Calculated properties

## orthorhombic potassium cyanide (No. 59)
r2SCAN0 results
formation energy: -0.37 eV per atom
experimental value: KCN (I, Fm-3m): formation enthalpy -113.47 kJ/mol, or -0.39201 eV/atom (298.15 K, solution calorimetry)

## malayaite (CaSnSiO₅)
r2SCAN results
lattice constant a: 6.696 Å
lattice constant b: 8.902 Å
lattice constant c: 7.172 Å
cell angle β: 113.50 degrees
experimental value: a = 6.668 Å (X-ray diffraction, on the paper's own axes)

## vanadium trichloride (No. 148)
r2SCAN results
formation energy: -1.64 eV per atom
experimental value: formation enthalpy -573 kJ/mol, or -1.48 eV/atom (298 K)

## CaCu5-type lanthanum pentanickel
BLYP results
isotropic shear modulus: 45.9 GPa
isotropic Young's modulus: 122 GPa
isotropic Poisson's ratio: 0.329
elastic constant C11: 170 GPa
elastic constant C12: 98.3 GPa
elastic constant C13: 78.4 GPa
experimental value: shear modulus 62.34 GPa (polycrystal, 0 K, resonant ultrasound), Young's modulus 162.8 GPa (0 K, resonant ultrasound), Poisson's ratio 0.31 (ultrasound), C11 190 GPa (hexagonal), C12 96.9 GPa (hexagonal), C13 84.8 GPa (hexagonal)